Simulation summary

| Compound | Symmetry | Case | Theory | Remark | Result | experiment |
|---|---|---|---|---|---|---|
| FeLiNbO₄ | Imma | +1.2% uniaxial strain along [100] | DFT (LDA) | doubtful | N(E) within ~0.4 eV of E_F 0.375 states/eV per atom; spin polarization near the Fermi level -76.68 % | - |
| wurtzite InAs | P63mc | - | DFT (PBE) | - | density ρ 5.314 g cm⁻³; ⟨d_NN⟩ 2.678 Å; a-axis lattice constant 4.368 Å; c-axis length 7.175 Å; d_min(In–any atom) 2.678 Å | a = 4.274 Å (wurtzite); InAs (F-43m): density = 5.66 g/cm³ (300 K) |
| ordered ZrS₁.₇₅Se₀.₂₅ | Pm | - | PBE+D3(BJ) | - | calculated minimum direct band gap 0.693 eV | - |
| CoNiCu | P3m1 | +0.75% biaxial strain in the (10-10) plane | PET-OMat-S (machine-learned potential) | - | energy relative to the unstrained structure 1.154 meV/atom; mean in-plane stress σ_∥ (positive = tensile) 2.184 GPa | - |
| NbO₆SnSr₂ | P4/mmm | - | DFT (LDA) | - | mean atomic volume 12.8 Å³ per atom | - |
| SiTeZr | P4/nmm | - | optB88-vdW | - | mean atomic volume 23.2 Å³ per atom | volume = 21.66 Å³/atom (295 K, diffraction) |
| Ag₂CoSn | P4/nmm | +2.4% shear strain between [001] and [110] | WC | - | N(E) within ~0.2 eV of E_F 0.462 states/eV per atom | - |
| rock-salt GaAs | Fm-3m | - | rSCAN | without LO-TO splitting | highest Γ-point phonon frequency 110 cm^-1 | GaAs (F-43m): highest zone-centre phonon = 268.2 cm⁻¹ (far-infrared ellipsometry) |
| MgO₆Si₂Zn | Cm | - | rSCAN | - | effective mass of electrons 0.39 m_0 | - |
| Pt₃SSe₇V | P3m1 | - | rev-vdW-DF2 | - | N(E) within ~0.4 eV of E_F 0.387 states/eV per atom; spin polarization near the Fermi level 55.50 %; largest local spin magnetic moment μ_spin 1.520 Bohr magnetons | - |
| CuO | P4₂/mmc | +2% uniaxial strain along [110] | DFT (PBEsol) | - | N(E) within ~0.2 eV of E_F 0.559 states/eV per atom; average Fermi velocity 2.968 10⁵ m/s | - |
| MgCdCl4 | - | sheet, -1% uniaxial strain in its plane, at right angles to a shortest lattice vector | PET-MAD-S 1.6+D3(BJ) (machine-learned potential) | - | energy relative to the unstrained structure 0.419 meV/atom; uniaxial stress as force per unit width (positive for tension) -0.341 N/m | - |